Calculated properties

mercury tin sulfide (HgSnS) in P3m1, trigonal by r²SCAN (remark: doubtful) → length of lattice vector c 5.679 Å
Lu2NiGa in P4/mmm by r²SCAN (remark: doubtful) → length of lattice vector c 6.990 Å
CaSiF6 in R-3, +2% uniaxial strain along [0001] by HSE06 → length of lattice vector c 13.96 Å, mean nearest-neighbor separation 1.765 Å, shortest F–neighbor distance in the first coordination shell 1.694 Å, longest F bond length in the first coordination shell 1.694 Å; vs experiment: unstrained CaSiF6 (R-3): a = 5.35, c = 13.583 Å (laboratory powder X-ray diffraction)
barium gallium niobium oxide (Ba2GaNbO6) in P4/mmm, tetragonal, uniaxial [100] strain of -1.6% by HSE06 → length of lattice vector c 8.226 Å, theoretical density 6.763 g/cm^3, mean nearest-neighbor separation 2.124 Å, shortest Ba–neighbor distance in the first coordination shell 2.718 Å, longest Ba bond length in the first coordination shell 3.016 Å, mean transverse strain ε_trans 0.499 %
CO2 in P4_2/mnm, tetragonal, at p = 1 GPa by HSE06+D3 → length of lattice vector c 4.691 Å, theoretical density 1.777 g/cm^3, mean nearest-neighbor separation 1.161 Å, shortest C–neighbor distance in the first coordination shell 1.161 Å, longest C bond length in the first coordination shell 1.161 Å; vs experiment: CO2 (solid, Pa-3) at ambient pressure: density 1.53 g/cm³
intermetallic Pt5Ag in P4/mmm, tetragonal, +1.6% biaxial strain parallel to (100) by r²SCAN → length of lattice vector c 12.28 Å, theoretical density 18.91 g/cm^3, mean nearest-neighbor separation 2.741 Å, shortest Pt–neighbor distance in the first coordination shell 2.741 Å, longest Pt bond length in the first coordination shell 2.922 Å, perpendicular strain ε_⊥ along the (100) normal -1.414 %
intermetallic LiNbIrAl in P-42m, tetragonal, +1.6% biaxial strain parallel to (100) by r²SCAN → length of lattice vector c 6.170 Å, theoretical density 8.834 g/cm^3, mean nearest-neighbor separation 2.628 Å, shortest Al–neighbor distance in the first coordination shell 2.613 Å, longest Al bond length in the first coordination shell 3.168 Å, perpendicular strain ε_⊥ along the (100) normal -1.592 %
KRbCl2F12 in R-3, rhombohedral, -1% biaxial strain parallel to (11-20) by HSE06 → length of lattice vector c 14.66 Å, theoretical density 2.848 g/cm^3, mean nearest-neighbor separation 1.917 Å, shortest F–neighbor distance in the first coordination shell 1.766 Å, longest F bond length in the first coordination shell 1.777 Å
CFN in Imm2, orthorhombic, at p = 1 GPa by r²SCAN+D3(BJ) → length of lattice vector c 5.239 Å, theoretical density 1.729 g/cm^3, mean nearest-neighbor separation 1.186 Å, shortest N–neighbor distance in the first coordination shell 1.155 Å, longest N bond length in the first coordination shell 1.155 Å, volume change -9.657 %
osmium thallium bromide (OsTlBr6) in R-3m, rhombohedral, uniaxial [11-20] strain of -1.5% by r²SCAN → length of lattice vector c 8.532 Å, theoretical density 5.653 g/cm^3, mean nearest-neighbor separation 2.590 Å, shortest Br–neighbor distance in the first coordination shell 2.464 Å, longest Br bond length in the first coordination shell 2.467 Å
intermetallic ZrIr2Co in P4/mmm, tetragonal, -3.6% biaxial strain parallel to (100) by r²SCAN → length of lattice vector c 3.709 Å, theoretical density 15.80 g/cm^3, mean nearest-neighbor separation 2.640 Å, shortest Zr–neighbor distance in the first coordination shell 2.640 Å, longest Zr bond length in the first coordination shell 2.755 Å, perpendicular strain ε_⊥ along the (100) normal 3.477 %
AgTlO2 in R-3m, +3.6% biaxial strain in the (11-20) plane by r²SCAN → length of lattice vector c 19.90 Å, theoretical density 8.464 g/cm^3, mean nearest-neighbor separation 2.164 Å, shortest Ag–neighbor distance in the first coordination shell 2.125 Å, longest Ag bond length in the first coordination shell 2.125 Å, perpendicular strain ε_⊥ along the (11-20) normal -3.584 %; vs experiment: unstrained AgTlO2 (3-layer polytype, R-3m): a = 3.568, c = 18.818 Å (powder)
intermetallic Hf4AgIn3 in I4/mmm, tetragonal, +2% biaxial strain parallel to (100) by r²SCAN → length of lattice vector c 17.89 Å, theoretical density 11.48 g/cm^3, mean nearest-neighbor separation 3.065 Å, shortest Hf–neighbor distance in the first coordination shell 3.060 Å, longest Hf bond length in the first coordination shell 3.174 Å, perpendicular strain ε_⊥ along the (100) normal -2.179 %
intermetallic Au5Li4 in I4/mmm, tetragonal by r²SCAN (remark: doubtful) → length of lattice vector c 4.063 Å, mean nearest-neighbor separation 2.664 Å
Pb3Ge5Se2Te6 in Cm, +1% uniaxial strain along [100] by r²SCAN (remark: doubtful) → length of lattice vector c 28.07 Å
lanthanum manganese zinc silicide (La2Mn3ZnSi4) in P-4m2, tetragonal, NM calculation by PBEsol (remark: doubtful) → length of lattice vector c 10.25 Å
cadmium mercury telluride (CdHg3Te4) in I-42m, tetragonal, +1% biaxial strain parallel to (100) by r²SCAN → length of lattice vector c 13.28 Å, theoretical density 7.131 g/cm^3, mean nearest-neighbor separation 2.848 Å, shortest Hg–neighbor distance in the first coordination shell 2.852 Å, longest Hg bond length in the first coordination shell 2.853 Å, perpendicular strain ε_⊥ along the (100) normal -1.420 %
intermetallic Fe4CoNi3 in P4mm, tetragonal, +1% biaxial strain parallel to (100) by PBEsol → length of lattice vector c 14.65 Å, theoretical density 8.719 g/cm^3, mean nearest-neighbor separation 2.422 Å, shortest Co–neighbor distance in the first coordination shell 2.422 Å, longest Co bond length in the first coordination shell 2.527 Å, perpendicular strain ε_⊥ along the (100) normal -0.606 %
intermetallic VNb5Sn2 in P-4m2, tetragonal, +1.6% biaxial strain parallel to (100) by r²SCAN → length of lattice vector c 5.350 Å, theoretical density 8.492 g/cm^3
CS2 in Cmce, orthorhombic, -2.4% biaxial strain parallel to (001) by HSE06+D3 (remark: doubtful: two programs disagree under rVV10) → length of lattice vector c 9.939 Å; vs experiment: CS2 (Cmce): a = 6.344, b = 5.524, c = 8.997 Å (single crystal, 143 K, single-crystal X-ray diffraction, on the paper's own axes)
AgCu2BiF8 in I-4, -3.6% uniaxial strain along [110] by r²SCAN (remark: doubtful) → length of lattice vector c 10.55 Å, mean nearest-neighbor separation 1.975 Å, shortest Cu–neighbor distance in the first coordination shell 1.895 Å, longest Cu bond length in the first coordination shell 1.924 Å, mean transverse strain ε_trans 1.818 %
SiO2 in P-3m1 by r²SCAN+D3(BJ) (remark: doubtful) → length of lattice vector c 4.546 Å
intermetallic Zr2Co3Ni in R-3m, rhombohedral, -0.75% biaxial strain parallel to (10-10) by r²SCAN → length of lattice vector c 11.71 Å, theoretical density 8.691 g/cm^3, mean nearest-neighbor separation 2.539 Å, shortest Zr–neighbor distance in the first coordination shell 2.811 Å, longest Zr bond length in the first coordination shell 2.981 Å, perpendicular strain ε_⊥ along the (10-10) normal 0.608 %
hexagonal Tb2O3, -1% biaxial strain parallel to (0001) by PBEsol (remark: doubtful: the cells may be in different spin or electronic states, so their differences needn't come from the stated change) → length of lattice vector c 5.861 Å, theoretical density 9.075 g/cm^3, mean nearest-neighbor separation 2.263 Å, longest Tb bond length in the first coordination shell 2.549 Å, perpendicular strain ε_⊥ along the (0001) normal 1.657 %; vs experiment: unstrained Tb2O3 (cubic, Ia-3): density 7.81 g/cm³